Computed values

Compound, Symmetry, System, Theory, Remark, Result, measured
Nb2S3Cl4, P1, -, HSE06, -, calculated minimum direct energy gap 2.55 eV, -
LaO₉P₃, "C2/m, no. 12", -, "r2SCAN, of the electrons alone, at long wavelengths", -, RI 1.622; n_max − n_min 0.057, LaO9P3 (amorphous): refractive index = 1.6 (at 546.1 nm)
B₂Fe₂Mg, "I4/mmm, no. 139", -, PBEsol, -, enthalpy of formation -0.21 eV atom⁻¹, -
ScZrB2C, R3m, -, r2SCAN, -, calculated density 4.96 g/cc; formation energy ΔE_cp relative to the most competing phases 85 meV/atom; DOS(E_F) 0.26 per eV per atom, -
PPoRbZn₂, "I4mm, no. 107", -, r2SCAN, -, average volume per atom 27.0 Å^3/atom, -
B1 CY, -, -, r2SCAN, -, net magnetization 0.00 Bohr magnetons per atom, -
LaLi₃Sb₂, "P3̄m1, no. 164", -, r2SCAN, -, average volume per atom 23.2 Å^3/atom, -
tetragonal H₂Ti, -, -, r2SCAN, -, net magnetization 0.00 Bohr magnetons per atom, -
Cd2PCl, I-42d, -, r2SCAN+rVV10, -, average volume per atom 27.3 Å^3/atom, -
Br₄In₂Mg, "Fd3̄m, no. 227", -, r2SCAN, -, enthalpy of formation -1.09 eV atom⁻¹, -
BeCuIrPt, "P4/nmm, no. 129", -, PBEsol, -, calculated density 15.94 g/cc; DOS(E_F) 0.79 per eV per atom, -
CuKS₃Ti, "Pnma, no. 62", -, r2SCAN, -, enthalpy of formation -1.31 eV atom⁻¹, -
F₂O₆V₂Zr, "C2/m, no. 12", -, r2SCAN+rVV10, -, enthalpy of formation -3.00 eV atom⁻¹, -
BaHgO₂, "R3̄m, no. 166", -, HSE06, -, static ε_r 8.1, -
PtSi, "P2₁3, no. 198", -, r2SCAN, -, average volume per atom 15.0 Å^3/atom, PtSi (Pnma): volume = 14.79 Å³/atom (diffraction)
InLaLi₂, "Fm3̄m, no. 225", -, r2SCAN, -, enthalpy of formation -0.41 eV atom⁻¹, -
F₅Ta, "C2/m, no. 12", -, HSE06, -, calculated minimum direct energy gap 8.02 eV; calculated E_g^SOC 7.97 eV; calculated density 4.12 g/cc; formation energy ΔE_cp relative to the most competing phases -790 meV/atom, "F5Ta (monoclinic, C2/m): density = 5.19 g/cm³ (calculated from X-ray cell)"
BaCd2, Imma, -, isotropic Eliashberg theory in PBEsol, -, isotropic Eliashberg T_c 0.0 K, -
Ba₂H₂Te, "P3̄m1, no. 164", -, G₀W₀@r2SCAN (with r2SCAN's spin-orbit coupling added), -, calculated smallest direct gap from G0W0 with spin-orbit coupling 3.43 eV; calculated energy of the minimum direct gap above E_g in G₀W₀ with SO coupling 0.34 eV, -
LiBaCl3, Imma, -, r2SCAN, without LO-TO splitting, highest-frequency Γ mode without LO–TO splitting 314 cm⁻¹, -
LiZn2ScO4, R-3m, -, HSE06, -, calculated VBM–CBM gap 4.07 eV, -
RbOs2P2, I4/mmm, -, r2SCAN, -, electron-phonon resistivity at 300 K 19.4 μΩ cm, -
Pt2Cu2Zn, I4/mmm, -, r2SCAN, -, average volume per atom 13.3 Å^3/atom, -
Ag₂KP, "P4/nmm, no. 129", -, "HSE06, on the structure from r2SCAN+rVV10, of the electrons alone, at long wavelengths", -, index of refraction calculated with HSE06 2.736; HSE06-calculated refractive-index anisotropy Δn 0.891, -
As₂MgO₄, "P2₁/c, no. 14", -, r2SCAN, -, calculated minimum direct energy gap 4.41 eV, -
GaInSSe₂, "Cc, no. 9", -, r2SCAN, without LO-TO splitting, highest-frequency Γ mode without LO–TO splitting 320 cm⁻¹, -
I₃K₂NaO₉, "P3c1, no. 158", -, "r2SCAN, for one domain at 0 K", -, magnitude of the longitudinal piezoelectric coefficient d_33 along c 64.2 pC/N, -
ThCuBiO, P4/nmm, -, r2SCAN with spin-orbit coupling, -, "signed inversion gap at the r2SCAN level (positive if normal, negative if inverted) -0.37 eV", -
In₂SSe, "R3̄m, no. 166", temperature: 300, "PET-OMAD, anharmonic (SCPH) (on a structure that the potential relaxed and DFT didn't)", -, "minimum static SCPH frequency in the supercell at 300 K with a machine-learning interatomic potential 38 cm⁻¹; static-limit frequency of the lowest-lying mode that doubles the unit cell, from SCPH at 300 K with a machine-learned force field 39 cm⁻¹; anharmonicity metric σ_A (MLFF-based SCPH, T = 300 K) 0.41; vibrational free energy at 300 K from SCPH with a machine-learned potential -58.8 meV/atom; onset temperature of phonon stability (SCPH, ML potential) 0.0 K", -
Ag₂Al₁₂O₂₄Sr₇, "R3m, no. 160", -, "r2SCAN with independent particles and HSE06's gap, at long wavelengths", -, independent-particle birefringence Δn in the long-wavelength limit 0.026; index of refraction n(λ → ∞) at the independent-particle level 1.75, -
Sr2InN, Cmcm, -, "r2SCAN, from the optical spectrum", -, free-carrier plasma energy 2.57 eV, -
LiIn3Br6, Fm-3m, -, r2SCAN+rVV10, -, calculated density 4.68 g/cc; formation energy ΔE_cp relative to the most competing phases 55 meV/atom; cohesive energy 2.84 eV atom⁻¹, -